elemental sodium (Na) in No. 229 was studied in LDA, where its elastic constant C44 equals 7.82 GPa and its Poisson's ratio (Hill average) equals 0.312. In the lab, Na (Im-3m) shows a C44 of 4.2 GPa (bcc) and a Poisson's ratio of 0.32 (polycrystal).
Within PBEsol, KHgCl3 in No. 221 is found to have a bulk modulus of 34 GPa.
HfZr2Se6 in P-31c was studied in r²SCAN+D3(BJ), where its lattice constant a equals 6.532 Å, its lattice constant c equals 12.36 Å, its density equals 6.071 g/cm³, its mean distance to the nearest neighbour equals 2.669 Å, its shortest distance from Zr to its first shell of neighbours equals 2.689 Å and its longest distance from Zr to its first shell of neighbours equals 2.689 Å.
La2Mo2C3 in C2/m was studied in r2SCAN, where its formation energy equals -0.3 eV per atom.
Within PET-MAD-S 1.6 (machine-learned potential), In2Al3As3Bi2 in No. 44 (remark: without LO-TO splitting) is found to have a highest zone-center phonon of 348 cm⁻¹.
Within LDA, Ta3CrW2C3 in No. 156 is found to have a calculated band gap of 0.0 eV.
Gd3SbO3 in No. 12 (pressure: 5 GPa) was studied in PBEsol (remark: not the ground state), where its largest spin moment on one atom equals 6.821 μB.
ordered RhAl0.625Ga0.375 in No. 1 (ordered, space group P1, 50% unlike pairs) was studied in HSE06 (remark: doubtful: it includes the strain energy of another functional's geometry), where its energy relative to the P1 order with 58% unlike pairs equals -0.857 meV/atom.
Within r2SCAN, In3Cu2Co2Sb3 in No. 156 is found to have a formation energy of 0.0 eV per atom.
Within PBEsol, TaVGe in No. 189 is found to have a density of states within about 0.2 eV of the Fermi level of 0.767 states/eV per atom, a spin polarisation near the Fermi level of -28.69 % and a largest spin moment on one atom of 0.886 μB.
Y2OsPt3Si4 in No. 115 ((001) plane strained biaxially by -1.2%) was studied in vdW-DF, where its density of states within about 0.2 eV of the Fermi level equals 0.330 states/eV per atom.
Rb2TiBr4I2 in No. 12 was studied in HSE06, where its calculated band gap equals 2.3 eV.
Within HSE06, Ga7P5As2 in No. 119 (at the lattice parameters of In7P5As2) is found to have a calculated band gap of 0.3 eV.
La3PbB in No. 221 was studied in PET-OMat-S (machine-learned potential), where its longitudinal speed of sound in a polycrystal equals 3.474 km/s, its transverse speed of sound in a polycrystal equals 1.999 km/s and its elastic Debye temperature equals 211.2 K.
Within HSE06, TiPt6Sn in No. 123 is found to have a calculated band gap of 0.0 eV.
Within LDA, trilithium tantalate (Li3TaO4) in No. 31 (pressure: 2.5 GPa) is found to have a calculated smallest direct gap of 4.058 eV. In experiments on Li3TaO4 (alloy, Fm-3m) at ambient pressure, the smallest direct gap is 4.95 eV (diffuse reflectance).